Computed values

compound & space group & case & measured & functional & computed band gap [eV] \\
\hline
hexagonal CdSe & - & - & band gap = 1.7 eV (300 K) & DFT (PBE) & 0.7 \\
B1 BaS & - & (001)-plane biaxial strain: -1% & unstrained BaS (rock salt, Fm-3m): band gap = 3.8 eV & HSE06@PBE & 3.0 \\
TiAgPtRu & F-43m & - & - & DFT (PBEsol) & 0.0 \\
hexagonal GaN & - & -2.25% (0001) biaxial strain, out-of-plane dimension fixed & unstrained GaN (hexagonal, P63mc): band gap = 3.4 eV & HSE06@PBE & 3.5 \\
D022 Al$_3$V & - & (001)-plane biaxial strain: +3% & - & DFT (PBE) & 0.0 \\
ZrN & Fm-3m & on the lattice of ZrC & unstrained ZrN (Fm-3m): band gap = 0 eV (a metal, no gap) & DFT (PBEsol) & 0.0 \\
MoNbTaP$_3$ & P-6 & - & - & DFT (PBE) & 0.0 \\
antifluorite Na2S & Fm-3m & at 6 GPa & - & GW (G0W0 from PBE) & 4.9 \\